Ge (Ia-3): calculated and measured properties

Density. Calculations give 5.706 g/cm³ with r2SCAN meta-GGA, 5.917 g/cm³ with DFT-LDA, 5.479 g/cm³ with DFT (PBE) and 5.753 g/cm³ with DFT (PBEsol). Experiment gives 5846 kg/m³, or 5.846 g/cm³ (δ, cubic, metastable, decompressed from high pressure).

Lattice constant a. Calculations give 6.883 Å with DFT-LDA, 6.965 Å with r2SCAN meta-GGA, 7.062 Å with DFT (PBE) and 6.948 Å with DFT (PBEsol). Experiment gives 6.932 Å.